Computed values

Formula  Space group  Case  Functional  Remark  Volume [Å³ per atom]  expt.
ordered Hf$_{0.25}$Zr$_{0.75}$O$_{2}$  Cmmm  -  SevenNet-l3i5 (machine-learned potential)  -  13.2  -
silicon carbide  Imm2  -  PBEsol  -  10.8  SiC (51-layer polytype, R3m): volume 10.34 Å³/atom (diffraction)
Nb$_{2}$CN  P4/nmm  -2.4% strain applied along the [001] axis  PBE  -  10.9  -
B2 nickel monoaluminide  Pm$\bar{3}$m  -  AM05  -  11.7  volume 11.96 Å³/atom (diffraction)
germanium  -  -  GFN1-xTB (tight binding)  -  24.4  volume 22.64 Å³/atom (298 K, diffraction)
NbPS  Immm  -  PBEsol  -  15.8  volume 16.08 Å³/atom (diffraction)
AlB5N6  Amm2  -  GFN1-xTB (tight binding)  doubtful: it relaxed to a cell whose proportions differ from the given one's by over 8%  10.9  -
KLaZr$_{2}$O$_{6}$  I$\bar{4}$2m  -  r2SCAN  -  13.9  -
ZrCr$_{3}$N$_{4}$  Cmmm  at 9 GPa  CHGNet 0.3.0 (machine-learned potential)  -  9.1  -
Sn$_{4}$Ge$_{3}$Si$_{5}$  Cm  biaxial ε$_{∥}$ = -1%, (010) plane  LDA  -  26.2  -
Tm$_{3}$Mn$_{8}$In  P6$_{3}$/mmc  -  PBE  -  16.7  -
Mg2Cd4S3Se3  P3m1  -  PBEsol  -  25.6  -